Computed values

Formula; Space group; Case; Theory; Remark; Result; experiment
HfSe2; -; sheet, +0.5% biaxial strain in its plane; GGA-PBE; -; calculated E_g^dir 1.261 eV; -
Nb4Ni3Zn5; P63/mmc; -; GGA-PBE; -; calculated lowest unoccupied minus highest occupied band energy on the Brillouin-zone sampling grid (can exceed the band gap, 0 if smaller than 0.1 eV) 0.00 eV; -
triclinic Hf4O7S; P1; -; GGA-PBE; doubtful: it includes the strain energy of another functional's geometry; heat of formation -3.1 eV/atom; -
monoclinic ordered In0.5Ga0.5YN2; Pm; -; MACE-MPA-0 (machine-learned potential); without LO-TO splitting; highest phonon wavenumber at q = 0 (without LO–TO splitting) 582 1/cm; -
rock salt NSc; Fm-3m; -; HSE; doubtful: the step to a band edge, which was taken from another method's bands, may not hold here; calculated band-gap energy 0.9 eV; band gap = 0.9 eV
hexagonal Ge3Hf3Ti2; P6_3/mcm; -; PET-OMat-S (machine-learned potential); without LO-TO splitting; highest phonon wavenumber at q = 0 (without LO–TO splitting) 319 1/cm; -
α-GeSe; Pnma; -; GW (G₀W₀@PBEsol); -; calculated E_g^dir 1.177 eV; smallest direct gap = 1.15 eV (single crystal, room-temperature absorption)
Sn2PtS4Se2; -; sheet, -1.6% biaxial strain in its plane; GGA-PBE; -; E_vac − E_CBM 4.8 eV; -